BrLuO, freestanding sheet, two layers, parallel, Br over Br | r²SCAN+D4 | binding energy of the two layers: 0.119 J/m²
orthorhombic CoLa2RhSr2 [Amm2, #38], 1 + 1 superlattice | SevenNet-l3i5 (machine-learned potential) | energy of formation: -0.3 eV per atom
Ti2Ni2SiGe [Pmc21], 4 + 4 superlattice | hybrid DFT (HSE06) | volume: 13 Å³ per atom
tetragonal CoZr2 [I4/mmm, #139] | MACE-MPA-0 (machine-learned potential) | volume: 19 Å³ per atom [observed: CoZr2 (I4/mcm): volume = 18.62 Å³/atom (diffraction)]
monoclinic InNb2O8Sc [P2_1, #4], 2 + 2 superlattice | DFT (r2SCAN) | volume: 12 Å³ per atom
1T-PdSe2 [P-3m1] | HSE06+D3(BJ) | bulk modulus: 84 GPa
Zr2Nb2AlGa [P4/nmm], 2 + 2 superlattice | DFT (PBEsol) | volume: 19 Å³ per atom
hexagonal B2V | PBEsol+DMFT | largest lasting moment of a d shell in the paramagnet: 0.130 μB | largest instantaneous moment of a d shell: 1.762 μB | mass enhancement of the quasiparticles: 1.187
tetragonal Ir2Ni3 [I4/mmm, #139] | vdW-DF-cx (remark: doubtful: it includes the strain energy of another functional's geometry) | energy of formation: 0.0 eV per atom
monoclinic C3Mg2 [C2/m, #12] | DFT (r2SCAN) | onset of strong absorption (10 per μm): 3.067 eV | reflectance at 589 nm: 25.45 % | refractive index at 589 nm: 3.036 | extinction coefficient at 589 nm: 0.000 | refractive index at 193 nm: 1.410 | extinction coefficient at 193 nm: 1.115
trigonal ordered Si0.5Ge0.5S2 [P-3m1, #164], 2 + 2 superlattice | r²SCAN+D3(BJ) | volume: 19 Å³ per atom
orthorhombic FeGe3Mn2 [Cmmm, #65] | MGGAC | net moment: 1.0 μB per atom